Simulation summary

compound, symmetry, system, functional, V/N [Å^3/atom], experiment
BaLaSbO, P4/nmm, -, r²SCAN+rVV10, 28.7, -
ZnGaSnSb3, Imm2, -, r²SCAN+rVV10, 30.3, -
pyrochlore Er2Pt2O7, -, -, r²SCAN, 11.8, -
Ag8Hg3RhSn4Te8Se8, C2, -, r²SCAN+rVV10, 29.7, -
NbRh3Ga2, P4/nmm, -, r²SCAN, 14.3, -
NiIn3, P-3m1, -, r²SCAN, 21.6, -
silver antimony diselenide, Pnma, -, r²SCAN+D4, 26.6, -
Ta2GaAl, P4mm, -, r²SCAN, 16.8, -
Ca2CdO3, C2/c, -, r²SCAN, 13.5, -
In11Se16, P3m1, ISPIN = 1, r²SCAN+rVV10, 28.2, -
La2CuRhO6, P21/c, -, r²SCANh, 12.1, -
Ti2HgH, P4/nmm, -, r²SCAN, 14.4, -
Al9O14, C2/m, -, r²SCAN, 9.7, -
AuGaO2, P63/mmc, -, r²SCANh, 11.9, -
HgCdTe2, I-42d, -, r²SCAN+rVV10, 34.7, -
beta-MoSi2, P6222, -, r²SCAN+rVV10, 13.2, MoSi2 (I4/mmm): volume 13.42 Å³/atom (diffraction)